First-principles data

At the DFT (r2SCAN) level, interstitial H in LaNdThAl6 [P-6m2] (remark: 4f moments left out) shows a H binding energy (one added atom) of 0.51 eV, a change in cell volume induced by one extra hydrogen atom of -1.5 Å3 and a change in total cell magnetisation on addition of one hydrogen atom of 0.00 Bohr magnetons.

At the DFT (r2SCAN) level, TaBaSbO5 [No. 62] shows a volumetric mass density of 6.88 g cm⁻³, an energy relative to the most stable decomposition products of 56 meV/atom and an atomisation energy per atom of 6.00 eV per atom.

At the PBE0 level, Sc3AlO6 (scandium aluminum oxide) [No. 148] shows a computed min. direct gap of 7.12 eV and a volumetric mass density of 3.91 g cm⁻³.

According to our DFT code (PBEsol), InAs: the InAs(110) surface with 1 O and 1 Si added, structure 289dc5 has a total energy change from the initial state of 0.26 eV.

At the DFT code (PBEsol) level, HfO2: monoclinic HfO2 with 1 Al and 1 N added, and 1 Hf and 2 O removed, in charge state −2, structure 3550cd shows a total energy change from the initial state of -0.21 eV.

At the DFT (r2SCAN) level, NaBa3TaO6 (sodium barium tantalum oxide) [No. 167] shows a volumetric mass density of 6.47 g cm⁻³, an energy relative to the most stable decomposition products of -69 meV/atom and an atomisation energy per atom of 5.91 eV per atom.

According to effective-mass theory with HSE06 parameters and dopant level, Si with 3×10¹⁴ cm⁻³ B at +0.6% strain (remark: the next with an even envelope) has an energy splitting to the next level of 25.9 meV.

According to VASP (RPBE), Pt3Pd/Pt(111) at 50 °C has an ε_d of -1.95 eV, a lowest energy of exchange with the subsurface layer of -0.07 eV, a metal–adsorbate stretching frequency of CO adsorbed atop of 508 cm^-1, an adsorbate desorption temperature of 423 K and a CO* coverage of 0.75 ML.

According to G0W0 from r2SCAN, TlMgGaS4 [I-4] has a computed E_g^QP (G₀W₀) of 3.10 eV.

According to VASP (PBE), the Si(111) surface with 2/3 ML of I and 1/3 ML of H at a strain of +0.5% has a grafting energy of -0.369 eV per site.

According to DFT (r2SCAN), the Li-Mg-Pd compound LiMgPd [No. 129] has a formation energy of -0.42 eV per atom.

According to DFT-PBE, ThAu2Sn [Fm-3m] has a computed VBM–CBM gap of 0.00 eV.

According to DFT (r2SCAN), PdAc2O4 (palladium actinium oxide) [No. 139] has a computed VBM–CBM gap of 0.00 eV.

According to r2SCAN+rVV10, the Na-Hf-Pd compound Na2Hf3Pd5 [No. 99] has a volume per atom of 19.4 A^3/atom.

According to DFT (r2SCAN), InAsO4·H2O [No. 2] has a volumetric mass density of 4.56 g cm⁻³, an energy relative to the most stable decomposition products of -2 meV/atom and an atomisation energy per atom of 4.11 eV per atom. When InAsO4(H2O) (triclinic) is measured, the density is 4.598 g/cm³ (calculated from X-ray cell).

According to DFT (r2SCAN), CrVO4-type AlPO4 has a computed min. direct gap of 6.25 eV.

At the r2SCAN+rVV10 level, CdSn2Cl6 (cadmium tin chloride) [No. 166] shows a formation energy of -1.20 eV per atom.

At the DFT (r2SCAN) level, BaNb2O3(PO4)2 [R32] shows a volume per atom of 13.8 A^3/atom.

According to hybrid DFT (HSE06), RbPrSe2 [R-3m] (remark: 4f levels left out) has a computed min. direct gap of 3.18 eV.

At the r2SCAN+rVV10 level, LuYTe3 [R-3] shows a volumetric mass density of 6.30 g cm⁻³, an energy relative to the most stable decomposition products of 20 meV/atom and an atomisation energy per atom of 4.89 eV per atom.

At the DFT-PBE level, H3CO–Si–CH2–Si(O)–NH2 dimers at +2% strain shows a steric and strain contribution to the energy of 0.95 eV per dimer.

According to DFT (r2SCAN), LaNi2P2 (lanthanum nickel phosphide) [No. 139] has a volume per atom of 16.0 A^3/atom. In experiments on LaNi2P2 (I4/mmm), the volume is 15.47 Å³/atom (diffraction).

At the DFT code (r2SCAN) level, Be-doped GaAs (10^20 cm⁻³) grown at 900 °C with an anion share of 0.65 shows a log10 hole carrier concentration (cm-3) of 20.00, an acceptor level measured from the valence-band edge of 0.0202 eV and a supersaturation in energy terms of -0.425 eV.

At the a learned potential, on slabs that it relaxed and DFT didn't level, the Ca-Nd-Ni compound Ca2NdNi4 [No. 166] (face: (0 0 1)) shows a ⟨γ⟩_Wulff (MLIP-relaxed slabs, not DFT-relaxed) of 0.77 J m⁻², a Wulff area fraction of the main facet family from slabs relaxed with a machine-learning potential but not with DFT of 52 %, a Wulff shape flatness (MLIP-relaxed slabs, no DFT relaxation) of 2.67, an elongation of the equilibrium crystal shape from slabs relaxed with a machine-learned potential rather than DFT of 1, an ECS sphericity from MLFF-relaxed slabs without DFT relaxation of 0.80 and a {001} contribution to the surface area of the equilibrium crystal shape (ECS), from slabs optimized with an ML potential rather than DFT of 52 %.